- monoclinic Sr4La4Al6HfWO24 (C2/m): HSE06 HSE06 Raman efficiency of the most intense line above 50 cm⁻¹ 94.4 10⁻⁹ per cm and steradian, HSE06-calculated total Raman efficiency S_tot for shifts above 50 cm⁻¹ without LO lines 392.8 10⁻⁹ per cm and steradian, fraction of the total integrated Raman intensity in the strongest peak (HSE06) 24 %, HSE06 maximum zone-center phonon frequency without the non-analytical term correction 935 cm⁻¹
- CuVO2 (C2/m): HSE06 HSE06 Raman efficiency of the most intense line above 50 cm⁻¹ 293.5 10⁻⁹ per cm and steradian, HSE06-calculated total Raman efficiency S_tot for shifts above 50 cm⁻¹ without LO lines 514.4 10⁻⁹ per cm and steradian, fraction of the total integrated Raman intensity in the strongest peak (HSE06) 57 %, HSE06 maximum zone-center phonon frequency without the non-analytical term correction 702 cm⁻¹
- monoclinic Hg2As3P (P21): HSE06 HSE06 Raman efficiency of the most intense line above 50 cm⁻¹ 2714.8 10⁻⁹ per cm and steradian, HSE06-calculated total Raman efficiency S_tot for shifts above 50 cm⁻¹ without LO lines 14525.8 10⁻⁹ per cm and steradian, fraction of the total integrated Raman intensity in the strongest peak (HSE06) 19 %, HSE06 maximum zone-center phonon frequency without the non-analytical term correction 385 cm⁻¹
- Sn(BF4)2 (P4/nnc): HSE06+D3 HSE06 Raman efficiency of the most intense line above 50 cm⁻¹ 13.1 10⁻⁹ per cm and steradian, HSE06-calculated total Raman efficiency S_tot for shifts above 50 cm⁻¹ without LO lines 62.0 10⁻⁹ per cm and steradian, fraction of the total integrated Raman intensity in the strongest peak (HSE06) 21 %, HSE06 maximum zone-center phonon frequency without the non-analytical term correction 1170 cm⁻¹
- MgTiN2 (R-3m): HSE06 HSE06 Raman efficiency of the most intense line above 50 cm⁻¹ 1294.3 10⁻⁹ per cm and steradian, HSE06-calculated total Raman efficiency S_tot for shifts above 50 cm⁻¹ without LO lines 2337.9 10⁻⁹ per cm and steradian, fraction of the total integrated Raman intensity in the strongest peak (HSE06) 55 %, HSE06 maximum zone-center phonon frequency without the non-analytical term correction 711 cm⁻¹
- BaLa2ZnS5 (I4/mcm): HSE06 HSE06 Raman efficiency of the most intense line above 50 cm⁻¹ 93.9 10⁻⁹ per cm and steradian, HSE06-calculated total Raman efficiency S_tot for shifts above 50 cm⁻¹ without LO lines 468.2 10⁻⁹ per cm and steradian, fraction of the total integrated Raman intensity in the strongest peak (HSE06) 20 %, HSE06 maximum zone-center phonon frequency without the non-analytical term correction 374 cm⁻¹
- perovskite YGaO3 (Pnma): HSE06 HSE06 Raman efficiency of the most intense line above 50 cm⁻¹ 16.5 10⁻⁹ per cm and steradian, HSE06-calculated total Raman efficiency S_tot for shifts above 50 cm⁻¹ without LO lines 113.9 10⁻⁹ per cm and steradian, fraction of the total integrated Raman intensity in the strongest peak (HSE06) 14 %, HSE06 maximum zone-center phonon frequency without the non-analytical term correction 684 cm⁻¹
- delafossite CuAlO2 (R-3m): HSE06 HSE06 Raman efficiency of the most intense line above 50 cm⁻¹ 37.9 10⁻⁹ per cm and steradian, HSE06-calculated total Raman efficiency S_tot for shifts above 50 cm⁻¹ without LO lines 67.0 10⁻⁹ per cm and steradian, fraction of the total integrated Raman intensity in the strongest peak (HSE06) 57 %, HSE06 maximum zone-center phonon frequency without the non-analytical term correction 773 cm⁻¹ [expt.: highest zone-centre phonon 767 cm⁻¹ (delafossite, powder, Raman spectroscopy)]